Computed values

Crystal & Symmetry & Case & Method & Result & expt. \\
\hline
Ca6ZrO8 & Fm-3m & - & r²SCAN & magnetic moment per atom 0.00 Bohr magnetons per atom & - \\
GaAsO3 & #62 & temperature: 300 & Boltzmann equation in PET-MAD, on a structure that the potential relaxed and DFT didn't & isotropic average of the lattice thermal conductivity κl at 300 K from MLP-based BTE calculations 5.45 W/(m K); MLIP-BTE lattice thermal conductivity κL in the best-conducting direction at 300 K 6.00 W/(m K); lattice thermal conductivity along the least conductive direction at 300 K (BTE, machine-learned potential) 5.01 W/(m K); ratio of maximum to minimum directional lattice thermal conductivity at 300 K from the Boltzmann transport equation with a machine learning interatomic potential 1.20; mean lattice contribution to the thermal conductivity at 300 K with all elements monoisotopic (Boltzmann equation, machine-learnt potential) 5.47 W/(m K); mean ratio of phonon linewidth to phonon frequency at 300 K from the Boltzmann equation with MLIP force constants 2.8 % & - \\
Rb2CdIn4As & P4mm & - & r²SCAN+rVV10 & mass density 5.61 g cm⁻³; energy relative to competing phases 41 meV atom⁻¹; cohesive energy of the solid 2.39 eV per atom; DOS at the Fermi level 0.23 per eV per atom & - \\
Hg3CuMg5 & #193 & - & r²SCAN & magnetic moment per atom 0.00 Bohr magnetons per atom & - \\
ScCsF4 & #123 & - & r²SCAN & theoretical bandgap energy 6.64 eV & - \\
ZrSb & Cmcm & - & r²SCAN & root mean square Fermi velocity 2.35 10⁵ m/s & - \\
KBaP & F-43m & temperature: 300, doping: 20 & scattering in proportion to the density of states in r²SCAN & Seebeck coefficient at 300 K and an electron concentration of 10²⁰ cm⁻³ with a scattering rate proportional to the density of states -48 μV/K; Seebeck coefficient α at 300 K for 10²⁰ cm⁻³ hole doping with relaxation time τ ∝ 1/DOS 340 μV/K & - \\
BaAu2 & P6/mmm & - & r²SCAN & mean atomic volume 28.4 Å³/atom & volume 27.44 Å³/atom (diffraction) \\